First-principles data

orthorhombic Ir3Si4 (space group Pnma, No. 62) was studied in r2SCAN meta-GGA, where its dω_max/dP equals 2.5 cm-1/GPa, its Grüneisen constant of the highest-frequency vibration equals 1.10, its minimum phonon Gruneisen parameter with a low-frequency cutoff of 50 cm-1 equals 1.1 and its K equals 216 GPa.
tetragonal Gd2MoO6 (space group I41/acd, No. 142) was studied in r2SCAN meta-GGA, where its dω_max/dP equals 2.2 cm-1/GPa, its Grüneisen constant of the highest-frequency vibration equals 0.29, its minimum phonon Gruneisen parameter with a low-frequency cutoff of 50 cm-1 equals -1.0 and its K equals 119 GPa.
rhombohedral MgNiO3 (space group R-3, No. 148) was studied in r2SCAN+U, where its dω_max/dP equals 4.2 cm-1/GPa, its Grüneisen constant of the highest-frequency vibration equals 1.14, its minimum phonon Gruneisen parameter with a low-frequency cutoff of 50 cm-1 equals 0.64 and its K equals 186 GPa.
monoclinic ordered AgAlSe0.5S1.5 (space group C2, No. 5) was studied in r2SCAN meta-GGA, where its dω_max/dP equals 9.1 cm-1/GPa, its Grüneisen constant of the highest-frequency vibration equals 1.38, its minimum phonon Gruneisen parameter with a low-frequency cutoff of 50 cm-1 equals 0.48 and its K equals 67 GPa.
InSnF3 (space group Cm) was studied in r2SCAN+rVV10, where its dω_max/dP equals -20.0 cm-1/GPa, its Grüneisen constant of the highest-frequency vibration equals -0.46, its minimum phonon Gruneisen parameter with a low-frequency cutoff of 50 cm-1 equals -0.49 and its K equals 9.2 GPa.
rhombohedral Sr3InRhO6 (space group R-3c, No. 167) was studied in r2SCAN meta-GGA, where its dω_max/dP equals 4.7 cm-1/GPa, its Grüneisen constant of the highest-frequency vibration equals 0.97, its minimum phonon Gruneisen parameter with a low-frequency cutoff of 50 cm-1 equals 0.89 and its K equals 120 GPa.
cubic YMn7O12 (space group Im-3, No. 204) was studied in r2SCAN+U (remark: In frozen waves, with the same functional and other k-points, the mode nearest to the one at 84 cm⁻¹ lies at 72, so that frequency is doubtful), where its dω_max/dP equals 4.8 cm-1/GPa, its Grüneisen constant of the highest-frequency vibration equals 1.63, its minimum phonon Gruneisen parameter with a low-frequency cutoff of 50 cm-1 equals -0.5 and its K equals 201 GPa.
Within r2SCAN meta-GGA, SrCaSi (space group Pnma) is found to have a dω_max/dP of 8.0 cm-1/GPa, a Grüneisen constant of the highest-frequency vibration of 1.21, a minimum phonon Gruneisen parameter with a low-frequency cutoff of 50 cm-1 of 0.4 and a K of 37 GPa.
Within r2SCAN meta-GGA, triclinic CeHf7O16 (space group P1, No. 1) is found to have a dω_max/dP of 3.4 cm-1/GPa, a Grüneisen constant of the highest-frequency vibration of 0.99, a minimum phonon Gruneisen parameter with a low-frequency cutoff of 50 cm-1 of 0.82 and a K of 210 GPa.
rhombohedral zinc germanate was studied in r2SCAN meta-GGA, where its dω_max/dP equals 6.7 cm-1/GPa, its Grüneisen constant of the highest-frequency vibration equals 1.03, its minimum phonon Gruneisen parameter with a low-frequency cutoff of 50 cm-1 equals -4.6 and its K equals 122 GPa. Experiment gives Zn2GeO4 (R-3) a bulk modulus of 117.8 GPa (powder, 295 K, synchrotron X-ray diffraction in a diamond anvil cell).
CrNb4S8 (space group P63/mmc) was studied in r2SCAN meta-GGA, where its dω_max/dP equals 4.3 cm-1/GPa, its Grüneisen constant of the highest-frequency vibration equals 0.85, its minimum phonon Gruneisen parameter with a low-frequency cutoff of 50 cm-1 equals 0.3 and its K equals 80 GPa.
Within r2SCAN meta-GGA, hexagonal BaZnSn (space group P63/mmc, No. 194) is found to have a dω_max/dP of 6.6 cm-1/GPa, a Grüneisen constant of the highest-frequency vibration of 1.48, a minimum phonon Gruneisen parameter with a low-frequency cutoff of 50 cm-1 of -0.1 and a K of 39 GPa.
Within r2SCAN meta-GGA, Ba3Sr9Al4O16F4 (space group P422) is found to have a dω_max/dP of 6.2 cm-1/GPa, a Grüneisen constant of the highest-frequency vibration of 0.77, a minimum phonon Gruneisen parameter with a low-frequency cutoff of 50 cm-1 of 0.2 and a K of 99 GPa.
Fe2VSn (space group Fm-3m) was studied in r2SCAN meta-GGA, where its dω_max/dP equals 2.7 cm-1/GPa, its Grüneisen constant of the highest-frequency vibration equals 1.73, its minimum phonon Gruneisen parameter with a low-frequency cutoff of 50 cm-1 equals 1.73 and its K equals 149 GPa.
Within r2SCAN meta-GGA, hexagonal Ba3GaN3 (space group P63/m, No. 176) is found to have a dω_max/dP of 6.2 cm-1/GPa, a Grüneisen constant of the highest-frequency vibration of 0.47, a minimum phonon Gruneisen parameter with a low-frequency cutoff of 50 cm-1 of -0.7 and a K of 43 GPa.
Na4Ga3Si3O12Br sodalite was studied in r2SCAN meta-GGA, where its dω_max/dP equals 5.4 cm-1/GPa, its Grüneisen constant of the highest-frequency vibration equals 0.31, its minimum phonon Gruneisen parameter with a low-frequency cutoff of 50 cm-1 equals -1.4 and its K equals 61 GPa.